YSc$_{2}$N$_{3}$ in P2$_{1}$/m, monoclinic by r2SCAN -> mean atomic volume 12.5 A^3/atom
ScGaO$_{3}$ in R3c, rhombohedral, P = 5 GPa by PBE -> mean atomic volume 10.6 A^3/atom
monoclinic InSe in C2/m, at 1 GPa by PET-OMat-S+D3(BJ) (machine-learned potential) (remark: doubtful: it relaxed to a cell whose proportions differ from the given one's by over 8%) -> mean atomic volume 24.2 A^3/atom
MgPt in P2$_{1}$3, cubic by EAM (force field) -> mean atomic volume 18.0 A^3/atom
Mg2CdZnTe4 in Pm, Pm order with 62% unlike pairs by PET-OMAD-S (machine-learned potential) -> mean atomic volume 32.2 A^3/atom
lithium calcium silicate (Li$_{2}$CaSiO$_{4}$) in I$\bar{4}$2m, tetragonal, P = 7.5 GPa by PBEsol -> mean atomic volume 9.5 A^3/atom; vs measured: Li2CaSiO4 (I-42m) at ambient pressure: volume 10.33 Å³/atom (diffraction)
ordered Cd$_{0.25}$Zn$_{0.75}$Te in R3m, rhombohedral by PBE -> mean atomic volume 31.2 A^3/atom
YIn$_{3}$ in Fm$\bar{3}$m, cubic, P = 3 GPa by r2SCAN -> mean atomic volume 24.8 A^3/atom; vs measured: YIn3 (Pm-3m) at ambient pressure: volume 24.33 Å³/atom (diffraction)
Ta$_{2}$MoSi$_{6}$ in C222, orthorhombic by PBE -> mean atomic volume 14.3 A^3/atom
Hg3SSeTe in P3m1 by PBE -> mean atomic volume 31.5 A^3/atom
GeScSb$_{3}$S$_{7}$ in P3m1, trigonal, -2% axial strain in the [0001] direction by LDA -> mean atomic volume 21.3 A^3/atom
AgNiAsBr in R3m, rhombohedral, P = 3 GPa by PBE -> mean atomic volume 19.3 A^3/atom
Ga$_{4}$As$_{3}$N in P$\bar{4}$3m, cubic by SCAN -> mean atomic volume 19.4 A^3/atom
wurtzite cadmium selenide by r2SCAN -> mean atomic volume 28.9 A^3/atom; vs measured: volume 28.05 Å³/atom (diffraction)
scheelite-type PWO, P = 6 GPa by r2SCAN+rVV10 -> mean atomic volume 13.8 A^3/atom; vs measured: PbWO4 (I41/a) at ambient pressure: volume 14.99 Å³/atom (290 K, diffraction)
Ag$_{4}$TiSe$_{2}$S$_{2}$ in P$\bar{4}$2$_{1}$m, tetragonal by LDA -> mean atomic volume 21.3 A^3/atom
vanadium nitride (VN) in Fm$\bar{3}$m, cubic by r2SCAN -> mean atomic volume 8.6 A^3/atom; vs measured: volume 8.82 Å³/atom (293 K, diffraction)
α-germanium nitride, P = 4 GPa by PBEsol -> mean atomic volume 12.2 A^3/atom
BaSrPt10 in P6/mmm by PET-MAD-S 1.6 (machine-learned potential) -> mean atomic volume 19.0 A^3/atom
ordered Sn$_{0.2}$Ge$_{0.1}$Si$_{0.7}$ in R3m, rhombohedral, +3% biaxial strain parallel to (0001) by rev-vdW-DF2 -> mean atomic volume 24.8 A^3/atom
Li$_{2}$Ta$_{4}$O$_{11}$ in R$\bar{3}$c, rhombohedral by r2SCAN -> mean atomic volume 12.1 A^3/atom
InSbSeTe$_{2}$ in R3m, rhombohedral, +1.5% axial strain in the [1$\bar{1}$00] direction by LDA -> mean atomic volume 28.5 A^3/atom
TaTiRu$_{2}$ in P4/mmm, tetragonal by MACE-MPA-0 (machine-learned potential) -> mean atomic volume 15.2 A^3/atom
ordered Sn$_{0.25}$Ge$_{0.75}$O$_{2}$ in Pmmm, orthorhombic, +3% biaxial strain parallel to (001) by PET-MAD-S 1.6 (machine-learned potential) -> mean atomic volume 10.6 A^3/atom